Q: What does r2SCAN+rVV10 give for LaY2As2 (P4/mbm)?
A: The max. atomic-sphere spin moment m<sub>s</sub> is 0.17 μ_B.

Q: What does r2SCAN+U give for AgCuCr<sub>2</sub>O<sub>4</sub> (P-6m2, no. 187)?
A: The max. atomic-sphere spin moment m<sub>s</sub> is 2.44 μ_B and the energy by which the best altermagnetic configuration is favored over the best non-altermagnetic one is -2.1 meV per magnetic atom.

Q: What does r2SCAN give for Y<sub>2</sub>Fe<sub>2</sub>C<sub>3</sub> (C2/m, no. 12)?
A: The max. atomic-sphere spin moment m<sub>s</sub> is 1.72 μ_B.

Q: What does r2SCAN give for MgMn<sub>2</sub>AlGe<sub>2</sub> (P4mm, no. 99)?
A: The max. atomic-sphere spin moment m<sub>s</sub> is 3.46 μ_B, the average spin splitting in the highest 1 eV of occupied states is 0.181 eV, the average spin splitting within 1 eV above the conduction band minimum is 0.15 eV, the maximum current spin polarization is 15 % and the energy by which the best altermagnetic configuration is favored over the best non-altermagnetic one is 25 meV per magnetic atom.

Task: estimate the r2SCAN result for V5WRu6 (P2/m).
Answer: max. atomic-sphere spin moment m<sub>s</sub> 1.01 μ_B

Task: estimate the r2SCAN result for Mo2Co3Ir3 (Pm).
Answer: max. atomic-sphere spin moment m<sub>s</sub> 1.57 μ_B

Task: estimate the r2SCAN result for V<sub>12</sub>AuAl<sub>3</sub> (Pmmm, no. 47).
Answer: max. atomic-sphere spin moment m<sub>s</sub> 1.09 μ_B and energy by which the best altermagnetic configuration is favored over the best non-altermagnetic one -0.7 meV per magnetic atom

Q: What does r2SCAN+U give for TlCeW<sub>2</sub>O<sub>8</sub> (C2/c, no. 15)?
A: The max. atomic-sphere spin moment m<sub>s</sub> is 0.94 μ_B.

Q: What does r2SCAN give for Y<sub>2</sub>MnNi<sub>2</sub> (Immm, no. 71)?
A: The max. atomic-sphere spin moment m<sub>s</sub> is 3.76 μ_B.

Q: What does r2SCAN+rVV10 give for La<sub>2</sub>NiBi (Pnma, no. 62)?
A: The max. atomic-sphere spin moment m<sub>s</sub> is 0.07 μ_B and the energy by which the best altermagnetic configuration is favored over the best non-altermagnetic one is -6.4 meV per magnetic atom.

Task: estimate the r2SCAN+U result for green phase BaGd<sub>2</sub>CuO<sub>5</sub>.
Answer: max. atomic-sphere spin moment m<sub>s</sub> 6.87 μ_B and energy by which the best altermagnetic configuration is favored over the best non-altermagnetic one -1.8 meV per magnetic atom

Q: What does r2SCAN+U give for AgCu<sub>2</sub>TeO<sub>6</sub> (C2/c, no. 15)?
A: The max. atomic-sphere spin moment m<sub>s</sub> is 0.69 μ_B and the energy by which the best altermagnetic configuration is favored over the best non-altermagnetic one is -7.8 meV per magnetic atom.

Q: What does r2SCAN give for Ra<sub>2</sub>YbRuO<sub>6</sub> (Fm-3m, no. 225)?
A: The max. atomic-sphere spin moment m<sub>s</sub> is 1.54 μ_B.

Task: estimate the r2SCAN+U result for infinite-layer LaNiO<sub>2</sub>.
Answer: max. atomic-sphere spin moment m<sub>s</sub> 1.07 μ_B

Task: estimate the r2SCAN result for CeZn<sub>2</sub> (Imma, no. 74).
Answer: max. atomic-sphere spin moment m<sub>s</sub> 1.01 μ_B
Measurements on CeZn2 (Imma) find an ordered moment of 1.6 μB (for Ce, give or take 0.2, at 4.2 K, by neutron diffraction).

Task: estimate the r2SCAN result for ZnAuF<sub>6</sub> (R-3, no. 148).
Answer: max. atomic-sphere spin moment m<sub>s</sub> 0.41 μ_B

Task: estimate the r2SCAN result for Nb<sub>3</sub>V (Fm-3m, no. 225).
Answer: max. atomic-sphere spin moment m<sub>s</sub> 1.58 μ_B

Task: estimate the r2SCAN+U result for FeGeO<sub>3</sub> clinopyroxene.
Answer: max. atomic-sphere spin moment m<sub>s</sub> 3.49 μ_B

Q: What does r2SCAN+U give for SrMo(PO<sub>4</sub>)<sub>2</sub> (P-1, no. 2)?
A: The max. atomic-sphere spin moment m<sub>s</sub> is 1.09 μ_B.

Task: estimate the r2SCAN result for Ag<sub>2</sub>TiV<sub>2</sub>S<sub>6</sub> (C2/m, no. 12).
Answer: max. atomic-sphere spin moment m<sub>s</sub> 1.63 μ_B

Task: estimate the r2SCAN+U result for Fe(NH<sub>3</sub>)<sub>2</sub>PO<sub>4</sub> (Pnma, no. 62).
Answer: max. atomic-sphere spin moment m<sub>s</sub> 4.02 μ_B and energy by which the best altermagnetic configuration is favored over the best non-altermagnetic one -9.5 meV per magnetic atom

Q: What does r2SCAN give for VPd<sub>6</sub>Ag (P4/mmm, no. 123)?
A: The max. atomic-sphere spin moment m<sub>s</sub> is 1.45 μ_B.

Task: estimate the r2SCAN result for Ti<sub>13</sub>Sn<sub>3</sub> (Pm, no. 6).
Answer: max. atomic-sphere spin moment m<sub>s</sub> 0.91 μ_B

Q: What does r2SCAN give for MnPd3 (Fm-3m)?
A: The max. atomic-sphere spin moment m<sub>s</sub> is 4.23 μ_B.
As measured, MnPd3 (tetragonal, I4/mmm) has an ordered moment of 4.1 μB (for Mn, 77 K).

Task: estimate the r2SCAN result for Sc<sub>3</sub>Mg<sub>2</sub>Co (Cmmm, no. 65).
Answer: max. atomic-sphere spin moment m<sub>s</sub> 0.69 μ_B

Task: estimate the r2SCAN result for NiRuIr<sub>4</sub> (Pmmm, no. 47).
Answer: max. atomic-sphere spin moment m<sub>s</sub> 0.28 μ_B

Q: What does r2SCAN+U give for CaMo<sub>2</sub>O<sub>4</sub> (Pnma, no. 62)?
A: The max. atomic-sphere spin moment m<sub>s</sub> is 1.67 μ_B and the energy by which the best altermagnetic configuration is favored over the best non-altermagnetic one is -78 meV per magnetic atom.

Task: estimate the r2SCAN result for ScHfMn<sub>4</sub> (F-43m, no. 216).
Answer: max. atomic-sphere spin moment m<sub>s</sub> 3.08 μ_B, average spin splitting in the highest 1 eV of occupied states 0.202 eV, average spin splitting within 1 eV above the conduction band minimum 0.12 eV, maximum current spin polarization 23 % and energy by which the best altermagnetic configuration is favored over the best non-altermagnetic one 9.2 meV per magnetic atom

Task: estimate the r2SCAN+U result for perovskite KNiF3 (Pm-3m).
Answer: max. atomic-sphere spin moment m<sub>s</sub> 1.74 μ_B
Experimentally, it has an ordered moment of 2.2 μB (cubic, for Ni, 4.2 K).

Task: estimate the r2SCAN result for Mg13Fe (C2/m).
Answer: max. atomic-sphere spin moment m<sub>s</sub> 2.80 μ_B

Q: What does r2SCAN give for FeRh3 (I4/mmm)?
A: The max. atomic-sphere spin moment m<sub>s</sub> is 3.37 μ_B.

Q: What does r2SCAN give for Mn<sub>2</sub>Ru (P6<sub>3</sub>/mmc, no. 194)?
A: The max. atomic-sphere spin moment m<sub>s</sub> is 2.92 μ_B and the energy by which the best altermagnetic configuration is favored over the best non-altermagnetic one is -298 meV per magnetic atom.